Calculated properties

DFT-LDA run on bismuth cobaltite (space group Pnma), (001)-oriented surface, slab thickness = 10.6 Å finished: computed band gap = 0.0 eV; vs experiment: bulk BiCoO3 (tetragonal perovskite, P4mm): band gap = 1.7 eV (powder, soft X-ray emission and absorption)
GGA-PBEsol run on Hf₅Ge₃ (space group P6₃/mcm), W_Ge defect, 1 out of 12 (remark: doubtful) finished: substitution energy = 2.9 eV
HSE06 hybrid DFT run on wurtz-kesterite Li₂ZnGeSe₄, Sb_Se defect (site 3 of 4), 1 out of 16 finished: substitution energy = 2.4 eV
SCAN run on B₄AlSb₂PAs₂ (space group Imm2) finished: electron effective mass = 0.29 electron masses
MACE-MPA-0 (machine-learned potential) run on Ca6TaO8 (space group Fm-3m) finished: bulk modulus = 84 GPa
DFT-LDA run on NbMo₃S₄Se₄ (space group Cm), two-dimensional (2D) nanosheet, 2L finished: density of states within about 0.2 eV of the Fermi level = 0.347 states/eV per atom
MACE-MPA-0 (machine-learned potential) run on Co₂Pt (space group Pnma), (100)-oriented surface, slab thickness = 10.3 Å finished: surface energy = 2.3 J/m²
HISS run on Zr₃V₂C₅ (space group C2/m) finished: density of states within about 0.4 eV of the Fermi level = 0.278 states/eV per atom
optB88-vdW run on SrPbHf₂O₆ (space group Amm2), N_O defect (site 4 of 4), 1 out of 18 finished: net spin moment of the cell = 1 μB, largest spin moment on one atom = 0.478 μB
vdW-DF-cx run on PdNiCu (space group I4mm), (110)-oriented surface, slab thickness = 7.5 Å finished: computed band gap = 0.0 eV
HSE06 hybrid DFT run on NaLiTe (space group P4/nmm) finished: computed band gap = 3.1 eV
GGA-PBEsol run on Zr₂TiPt₄Si₄ (space group Immm) finished: formation energy = -1.0 eV per atom